Calculations on Ti2VTa2C5 in R-3m with DFT-PBE yield an average DOS within approximately ±0.2 eV of the Fermi level of 0.343 states/eV per atom.
With DFT-PBEsol, we obtain for hexagonal Ga2Se3 in P6_122 (at 1.5 GPa) (remark: doubtful) a conduction-band effective mass of 0.12 m₀.
Calculations on NbCo2 in P-3m1 with DFT-PBE yield a cell volume per atom of 14 Å³ per atom. When NbCo2 (Fd-3m) is measured, the volume is 12.95 Å³/atom (diffraction).
With PET-OMat-S (machine-learned potential), we obtain for trigonal In6As5Sb in P3m1 a minimum optical phonon frequency ω_min at the Γ point (imaginary modes negative) of 24.97 cm^-1.